DFT results

Ti8CN3 (space group C222), +1% biaxial strain in the (001) plane; DFT-PBEsol; density of states within about 0.4 eV of the Fermi energy: 0.509 states/eV per atom; strain energy: 2.211 meV/atom; average in-plane normal stress (+ tensile, − compressive): 2.916 GPa
CoCs₄Ge₂O₇ (space group P-1); PBE+U; V/N: 23 Å³ per atom
Co₈EuP₅ (space group Pmmn); PBE+U; net magnetic moment μ: 0.5 μ_B/atom
ordered AlAs₀.₇₅Sb₀.₂₅ (space group Pmm2); PET-MAD-S 1.6 (machine-learned potential); lowest optical phonon frequency at Γ (imaginary shown as negative): 70.46 cm^-1
AlZr₆SiC₄ (space group P-6m2), cell parameters taken from Ti₆AlSiC₄; AM05; density of states within about 0.4 eV of the Fermi energy: 0.337 states/eV per atom
TaSiC₂ (space group P6₃mc), +1.2% isotropic strain within the (0001) plane; DFT-PBEsol; density of states within about 0.2 eV of the Fermi energy: 0.338 states/eV per atom; strain energy: 4.176 meV/atom; average in-plane normal stress (+ tensile, − compressive): 4.900 GPa
GeBi2STe3, sheet, +3% uniaxial strain in its plane, at right angles to a shortest lattice vector; DFT (LDA) (remark: doubtful: the k-points may have missed a band edge, or a crossing of bands); VBM depth below vacuum: 5.6 eV
TaNb₂VC₄ (space group R3m); optB88-vdW; density of states within about 0.2 eV of the Fermi energy: 0.405 states/eV per atom
PdFeAs₂Se₂ (space group P2₁), +1.5% [100]/[010] shear strain; DFT-PBEsol; calculated direct band gap: 0.518 eV
TaHfSi₂ (space group Cmmm); DFT-PBEsol (remark: doubtful); mean Fermi speed: 5.316 10⁵ m/s
NiAs-type niobium monosulfide (space group P6₃/mmc); DFT (LDA); V/N: 15 Å³ per atom; vs lab value: volume = 15.42 Å³/atom (diffraction)
Ba2HfZrO6 (space group P4/mmm); HSE06@PBE; calculated bandgap: 5.2 eV